PBEsol predicts that CuAu-I ordered InGaAs2 (P-4m2) has a calculated band gap of 0.0 eV. Experiment gives Ga0.5In0.5As (alloy, F-43m) a band gap of 0.81 eV.
GW (G₀W₀@PBE) predicts that ordered In0.5Sc0.5N (P3m1) (lattice parameters set to InAlN2 values) has a calculated smallest direct gap of 2.743 eV.
PBEsol predicts that ordered In0.75Al0.25As (P-4m2) has a bulk modulus of 59 GPa.
PBEsol predicts that KCaF3 (Pm-3m) has a volume of 17 Å³ per atom.
PBEsol predicts that α-germanium telluride (-3% axial strain in the [1-100] direction) has a volume of 26 Å³ per atom. Experimentally, unstrained GeTe (Fm-3m) has a volume of 27.16 Å³/atom (diffraction).
PBEsol predicts that NbVN2 (P-6m2) has a formation energy of -1.3 eV per atom.
PBE+D3(BJ) predicts that rock-salt cadmium oxide ((111) plane strained biaxially by +1.5%, remaining dimensions unchanged) (remark: without LO-TO splitting) has a highest zone-center phonon frequency of 226 cm⁻¹. Measurements on unstrained CdO (rocksalt, Fm-3m) find a highest zone-centre phonon of 262 cm⁻¹ (infrared measurements).
WC predicts that wurtzite AlN (P63mc) (+2% biaxial strain in the (0001) plane, other dimensions held) has a hole mass (harmonic mean over directions) of 0.634 m_e.
PBEsol predicts that Zr2P2S (P-3m1) (remark: doubtful: it relaxed to a cell whose proportions differ from the given one's by over 8%) has a calculated band gap of 0.0 eV.
PBEsol predicts that AuIn2 (Fm-3m) (-0.5% uniaxial strain along [001]) has a density of 10.12 g/cm³, a mean distance to the nearest neighbour of 2.833 Å, a shortest distance from Au to its first shell of neighbours of 2.833 Å, a longest distance from Au to its first shell of neighbours of 2.833 Å and a mean transverse strain of 0.220 %. As measured, unstrained AuIn2 (Fm-3m) has a density of 10.3 g/cm³.
PET-OMat-S (machine-learned potential) gives KTaO3 (Pm-3m) (-1.2% biaxial strain in the (001) plane) a volume of 13 Å³ per atom. Experiment gives unstrained KTaO3 (Pm-3m) a volume of 12.69 Å³/atom (298 K, diffraction).
B3LYP predicts that zinc-blende Si0.5Ge0.5 ((001) plane strained biaxially by -2.4%, remaining dimensions unchanged) has a calculated band gap of 1.6 eV. As measured, Si0.5Ge0.5 (alloy, amorphous) has an optical gap of 1.43 eV (film, hydrogenated a-Si,Ge:H, about 50 at.% Ge, magnetron sputtered, Tauc plot).